{"compound": "D022 VPt3", "space_group": "I4/mmm", "system": "Fe substituting for Pt (site 2 of 2), 1 in 24", "method": "GGA-PBEsol", "remark": "doubtful: the cells may be in different spin or electronic states, so their differences needn't come from the stated change", "DOS within ~0.4 eV of EF [states/eV per atom]": 0.930, "spin polarisation near the Fermi level [%]": 25.02, "net spin magnetic moment per cell [μB]": 1.468, "maximum local spin moment [μB]": 2.616}
{"compound": "intermetallic AuCu5Sn4", "space_group": "P1", "method": "LDA", "DOS within ~0.4 eV of EF [states/eV per atom]": 0.309}
{"compound": "Li4HF3", "space_group": "Pm-3m", "system": "Cl substituting for F, 1 in 12", "method": "LDA", "remark": "doubtful: it includes the strain energy of another functional's geometry", "substitution energy E_sub [eV]": 3.54}
{"compound": "intermetallic LiTaCoAl", "space_group": "F-43m", "system": "Al_{Ta}^{0} defect, supercell of 32 atoms", "method": "r²SCAN", "average outward displacement of the defect's nearest neighbors [Å]": -0.020, "largest displacement of a host atom [Å]": 0.101}
{"compound": "vanadium monoboride", "space_group": "I41/amd", "method": "PET-OMat-S (machine-learned potential)", "volume [Å3/atom]": 9.1, "experiment": "VB (Cmcm): volume 9.43 Å³/atom (diffraction)"}
{"compound": "Ba2RuN2", "space_group": "I4/mmm", "system": "neutral Ru interstitial, 25-atom cell, from the pure elements", "method": "r²SCAN", "formation energy [eV]": 2.70}
{"compound": "intermetallic Ti4Mn16AlGa3", "space_group": "P-43m", "method": "GGA-PBEsol", "remark": "doubtful: the cell and its end members may not have kept one structure", "mixing enthalpy with respect to F-43m TiMn4Al and F-43m TiMn4Ga [meV atom⁻¹]": -0.370}
{"compound": "ZrCu9Zn2", "space_group": "C2/m", "system": "neutral Zr-on-Zn antisite, 36-atom cell", "method": "HISS", "DOS within ~0.4 eV of EF [states/eV per atom]": 0.339}